Simulation summary

Formula  Space group  Case  Functional  Remark  Result  experimental value
(100)-oriented TiSnO4 surface  I-4m2, No. 119  5.7 Å thick film  GGA-PBE  -  electron affinity 4.19 eV  -
GeSi9  Cm, No. 8  Ga on the Si site (site 1 of 5), 1 in every 27 substituted  DFT-LDA  doubtful: it includes the strain energy of another functional's geometry  substitution energy 0.58 eV  -
InAlPSb  R3m, No. 160  neutral Al-on-In antisite defect, relative to the pure elements, supercell of 28 atoms  DFT-LDA  -  defect formation energy -0.57 eV  -
(111)-oriented Cu3Ni surface  Pm-3m, No. 221  8.2 Å thick film  MEAM (force field)  -  surface energy 1.24 J/m²  -
Hf4Sn2SiGeO16  Pmmm, No. 47  -  SCAN  doubtful: it includes the strain energy of another functional's geometry  energy of mixing from Hf2SnSiO8 and Hf2SnGeO8 in the Immm structure 2.897 meV/atom  -
(001)-oriented α-cristobalite silica surface  -  8.8 Å thick film  PBE+rVV10L  -  electron affinity 4.56 eV  SiO2 (amorphous): electron affinity = 0.9 eV (300 K, approximate)
TiW4  C2/m  (110) surface, 8.4 Å film  GGA-PBE  -  density of states within about 0.2 eV of the Fermi level 0.835 states/eV per atom  -
SnGe5  Imm2  As substituting for Ge (next to 2 Ge and 2 Sn), under +1.6% of biaxial strain in the (100) plane ({110} on the underlying cubic axes), 4% As  GGA-PBE  -  density of states within about 0.4 eV of the Fermi level 0.130 states/eV per atom  -
TaNb2N3  Pmn21, No. 31  -  GGA-PBE  -  density of states within about 0.4 eV of the Fermi level 0.104 states/eV per atom  -
frohbergite (iron ditelluride)  -  (010)-oriented surface, 15.4 Å thick film  GGA-PBE  -  net moment 0.22 μB per atom  -
Zr4CrN5  Immm, No. 71  neutral Zr-site vacancy (site 1 of 2), relative to the pure elements, supercell of 30 atoms  MACE-MPA-0 (machine-learned potential)  -  defect formation energy 2.86 eV  -
ScAlO3 (scandium aluminate)  R3c, No. 161  -  r2SCAN+D3(BJ)  -  volume 9.7 Å³ per atom  ScAlO3 (Pnma): volume = 9.30 Å³/atom (293 K, diffraction)
YNbO4 (yttrium niobate)  P2/c, No. 13  (001)-oriented surface, 7.9 Å thick film  DFT-LDA  doubtful: it includes the strain energy of another functional's geometry  surface energy 1.34 J/m²  -
Bi2OSe2  P4/nmm  (100) surface, 6.1 Å film  GGA-PBEsol  -  surface energy 0.63 J/m²  -
β-molybdenum digermanide  -  W on the Mo site, doped at 1 in 9, biaxially strained by +1% in the (001) plane  optB88-vdW  -  density of states within about 0.4 eV of the Fermi level 0.248 states/eV per atom  -
GaAl2N3  P63mc  neutral N vacancy (next to 1 Al and 3 Ga), 48-atom cell, from the pure elements  DFT-LDA  doubtful: it includes the strain energy of another functional's geometry  defect formation energy 4.50 eV  -
(11-20)-oriented Ge3SSeTe surface  P3m1, No. 156  9.9 Å thick film  r²SCAN  -  electron affinity 4.14 eV  -
(001)-oriented pyrite-type tin dioxide surface  -  10.3 Å thick film  GGA-PBE  -  surface energy 1.38 J/m²  -
CoAl (cobalt aluminide)  -  thin film exposing the (001) face, around 12 Å in thickness, indices relative to the ordered structure's axes, outermost Al exchanged for Si  GGA-PBEsol  -  mean distance to the nearest neighbour 2.396 Å; height between the outermost atoms 9.890 Å; distance from a replaced site to the nearest atom of the rest of the film 2.320 Å  -
PbBiFeTiO6  Imm2  -  HSEsol  -  net moment 0.50 μB per atom  -
BaCoNiAs2  I-4m2, No. 119  -  DFT-LDA  doubtful: it includes the strain energy of another functional's geometry  energy of formation -0.65 eV per atom  -
2H-tungsten disulfide  P63/mmc, No. 194  two-dimensional crystal, 3 ML  DFT-LDA  -  electron affinity 4.28 eV  WS2 (R3m): electron affinity = 3.62 eV (film, 1 layer, inverse photoemission with UPS)
ZrTiSi4  Amm2, No. 38  Mo on the Ti site, 1 in every 5 substituted  GGA-PBEsol  -  substitution energy 1.45 eV  -
LiO4I  I41/a, No. 88  two-dimensional crystal, 4 ML  r2SCAN+D4  -  computed smallest direct gap 2.318 eV  -